Ba3Mg6Pt3Ag2Au (space group Fmm2) ((010) in-plane biaxial strain of +3%) was studied in HSE06, where its calculated band gap equals 0.00 eV.
CeFe2Zn3 (space group P6/mmm) was studied in r2SCAN+SOC (remark: doubtful), where its density of states within about 0.4 eV of the Fermi level equals 1.385 states/eV per atom, its largest spin moment on one atom equals 2.690 μB and its largest orbital moment on one atom, in size equals 0.312 μB.
Within PET-OMat-S (machine-learned potential), Ir2Co8NiRh (space group C2) is found to have a lowest optical phonon at the zone centre (negative if imaginary) of 102.4 cm⁻¹.
Within r2SCAN, Zr4SnC2Se (space group P-6m2) (-1.5% biaxial strain in the (0001) plane) is found to have a density of states within about 0.2 eV of the Fermi level of 0.335 states/eV per atom, an energy relative to the unstrained cell of 6.758 meV/atom and a mean in-plane stress, positive in tension of -4.195 GPa.
Within TASK, LiCdSeH (space group R-3m) is found to have a hole mass (harmonic mean over directions) of 0.837 m_e.
Pb2SnZnS4 (space group Pm) (at 4 GPa) was studied in r2SCANh, where its calculated band gap equals 1.45 eV.
CoMn2NbO6 (space group P1) was studied in HSE06 (remark: doubtful: it includes the strain energy of another functional's geometry), where its energy of formation equals -2.08 eV/atom.
Ga6TeSe2S3 (space group P3m1) was studied in r2SCAN+D3(BJ), where its volume equals 23.9 Å³/atom.
Within PET-OMAD-S (machine-learned potential), ordered Ba0.5Ca0.5CdBi2 (space group Imma) is found to have a volume of 30.2 Å³/atom.
Within rev-vdW-DF2, TiSe2 (space group P63mc) (-0.8% biaxial strain in the (0001) plane) is found to have a volume of 21.7 Å³/atom. Experimentally, unstrained TiSe2 (P-3m1) has a volume of 21.60 Å³/atom (diffraction).
C6H2Cl2O4 (space group P21/c) ((001) in-plane biaxial strain of +1%) was studied in rVV10 (remark: doubtful: the cell isn't fully relaxed), where its mean electron mass equals 3.52 m_e.
Nb5Mn4Cu (space group P4/mmm) was studied in MACE-MPA-0 (machine-learned potential), where its energy of formation equals -0.07 eV/atom.
Within SevenNet-0+D3(BJ) (machine-learned potential), orthorhombic SiS2 ((010) in-plane biaxial strain of -1.5%) is found to have an energy relative to the unstrained cell of 1.597 meV/atom and a mean in-plane stress, positive in tension of -0.733 GPa.
Within HSE06, Y4RuNi3 (space group I4/mmm) ((001) in-plane biaxial strain of +0.75%) is found to have a density of states within about 0.4 eV of the Fermi level of 0.488 states/eV per atom.
Hf5Al (space group P-62m) (same cell size and shape as Ti5Al) was studied in r2SCAN, where its mean distance to the nearest neighbour equals 2.822 Å and its mean distance from the Hf site to its 12 nearest neighbours equals 2.885 Å.
SrEu4Ag5 (space group P4/mmm) was studied in HSE06, where its net moment equals 3.04 μB/atom.